First-principles data

compound	symmetry	case	functional	remark	theoretical smallest valence-to-conduction band gap at the same k-point [eV]	experiment
Li$_{4}$AsH	I4$_{1}$/a	-2.25% strain along the [001] axis, no transverse cell relaxation	r²SCAN+D3(BJ)-ATM	-	1.750	-
Li$_{6}$SiMoO$_{8}$	Pm	-1.5% biaxial strain parallel to (001)	PBE0@PBE	-	5.396	-
anatase (TiO$_{2}$)	-	-	DFT-LDA	-	2.368	smallest direct gap = 3.98 eV (anatase, experiment quoted from earlier work)
gahnite (ZnAl$_{2}$O$_{4}$)	-	+1.5% biaxial strain parallel to (001)	HSE06@PBE	-	5.558	-
HfZrSn$_{2}$O$_{8}$	Cmm2	-	GGA-PBE	-	2.521	-
Ga$_{2}$AlAs$_{2}$Sb	I-4m2	-0.5% biaxial strain parallel to (001)	HSE06 hybrid DFT	-	0.976	-
CsInBrF$_{2}$	Imm2	-	HSE06@PBE	-	4.198	-
WMoS2Se2	P-6m2	+1% biaxial strain in the (0001) plane	GFN1-xTB (tight binding)	doubtful: it relaxed to a cell whose proportions differ from the given one's by over 8%	0.430	WMoS2Se2 (alloy, P63/mmc): optical gap = 1.74 eV (nanostructure, UV-Vis absorbance)
In$_{3}$Ga$_{3}$P$_{5}$As	P3m1	-	GGA-PBE	doubtful: the gap is so narrow that the bands may be crossed or inverted	0.085	-
GeSnS$_{2}$Se$_{2}$	-	2D form, uniaxial strain of +2.4% parallel to the shortest primitive vector	DFT-LDA	-	0.592	-
ScGaN2	R-3m	+0.5% biaxial strain in the (0001) plane	GGA-PBE	-	2.555	-
MgCdZnO$_{3}$	P3m1	-	GW (G0W0@PBE)	-	1.196	-
BaPb2Zr3O9	Amm2	-	HSE06@PBE	-	4.513	-
Au$_{2}$BiScO$_{4}$	P-3m1	-	HSE06 hybrid DFT	-	2.904	-
chalcopyrite MgSiAs$_{2}$	-	-	GGA-PBEsol	-	1.060	band gap = 1.83 eV
Ba$_{3}$HfSn$_{2}$O$_{9}$	P4/mmm	-3% biaxial strain in (001), no Poisson relaxation	optB88-vdW	-	1.936	-
AlBN$_{2}$	P-6m2	-	HSE06@PBE	-	4.487	-
ordered AlP$_{0.5}$As$_{0.5}$	Cm	-0.8% biaxial strain parallel to (001)	HSE06@PBE	-	2.506	-
Ge2ZrTiO6	P4mm	-	GW (G0W0@PBE)	-	3.428	-
LaBiAl$_{2}$O$_{6}$	I-42m	at 1.5 GPa	r2SCAN meta-GGA	-	3.167	-
SnGe$_{3}$SSe$_{3}$	Pm	+3.6% strain along the [010] axis, no transverse cell relaxation	DFT-LDA	-	0.609	-
Na$_{3}$TlF$_{6}$	Fm-3m	-	GGA-PBE	-	3.572	-
vacancy-ordered double perovskite cesium hexachloroplatinate	No. 225	-	GW (G0W0@PBE)	-	4.369	optical gap = 2.16 eV (powder)
cubic AlF$_{3}$	-	-	r2SCAN meta-GGA	-	9.534	AlF3 (R-3c): band gap = 11.0 eV (approximate value)
CdZnSeTe	P3m1	-0.5% biaxial strain parallel to (0001)	HSE06 hybrid DFT	-	0.445	-
monoclinic NaOH	-	+2.25% biaxial strain parallel to (010)	r2SCAN meta-GGA	-	3.486	-
Lu$_{2}$O$_{2}$S	P-3m1	-	GGA-PBE	-	3.224	band gap = 4.48 eV (powder, diffuse reflectance)
Ba$_{2}$HfZrO$_{6}$	P4/mmm	-	WC	-	3.446	-
tetragonal CuI	-	+2% strain along the [110] axis, no transverse cell relaxation	optB88-vdW	-	1.446	unstrained CuI (F-43m): band gap = 3.0 eV
CdPbSSe	R3m	+1% biaxial strain parallel to (11-20)	PBE0@PBE	-	1.949	-
β-quartz SiO$_{2}$	-	-2% biaxial strain parallel to (0001)	HSE06@PBE	-	7.493	unstrained SiO2 (P42/mnm): optical gap = 8.75 eV (single crystal, 290 K, optical absorption threshold)
InBr	Cmcm	-	GW (G0W0@PBE)	-	2.219	smallest direct gap = 2.33 eV (2 K, polarised reflection)